GW (G0W0 from PBE) predicts that SrTiO3 [Amm2, #38] (in the unit cell of BaTiO3) has a calculated Eg of 4.1 eV. Experiment gives unstrained SrTiO3 (cubic perovskite, Pm-3m) a band gap of 3.2 eV.
PET-OMat-S (machine-learned potential) gives CaMgHf2P4 [P4/mmm, #123] (under +4.5% shear between [110] and [001]) a strain-induced change in total energy of 5.580 meV atom⁻¹ and a shearing stress (τ) of 2.072 GPa.
PET-MAD-S 1.6 (machine-learned potential) predicts that antiperovskite La3InN (+2.4% biaxial strain parallel to (001)) has an average volume per atom of 28 Å^3/atom. In experiments on unstrained La3InN (Pm-3m), the volume is 26.96 Å³/atom (diffraction).
CHGNet 0.3.0 (machine-learned potential) predicts that VW [Cmmm, #65] (-1.5% biaxial strain parallel to (001)) has an average volume per atom of 15 Å^3/atom.
AM05 predicts that MnCoNi6 [P4/mmm] (+0.8% biaxial strain in the (001) plane) has a total density of states (TDOS) at EF of 1.185 states/eV per atom, a near-EF spin polarization of -62.77 % and a largest atomic spin magnetic moment of 3.085 Bohr magnetons.
MACE-MPA-0 (machine-learned potential) predicts that fluorite-type PtSn2 [Fm-3m, #225] has an average volume per atom of 24 Å^3/atom. In the lab, it shows a volume of 22.25 Å³/atom (diffraction).
MACE-MPA-0 (machine-learned potential) gives Ga4PAsSb2 [Cm, #8] a formation energy from the elements of -0.2 eV per atom.
LDA gives AlB4N4P [R3m, #160] an electronic DOS in a window of about ±0.2 eV centered on the Fermi energy of 0.051 states/eV per atom.
PBE predicts that Na3CaYSe4 [P-43m] (remark: without LO-TO splitting) has a top zone-centre optical mode of 257 cm^-1.
PBEsol gives InGaAl4N6 [Cm, #8] a calculated Eg of 2.3 eV.
optB88-vdW predicts that HfTiN [Cmmm, #65] (-2% biaxial strain parallel to (100)) has an electronic DOS in a window of about ±0.2 eV centered on the Fermi energy of 0.453 states/eV per atom, a strain-induced change in total energy of 16.49 meV atom⁻¹ and an avg. in-plane stress (+ = tension) of -10.14 GPa.
SevenNet-l3i5 (machine-learned potential) predicts that perovskite MgGeO3 [Pnma, #62] has an average volume per atom of 10 Å^3/atom. Experiment gives MgGeO3 (C2/c) a volume of 10.88 Å³/atom (293 K, diffraction).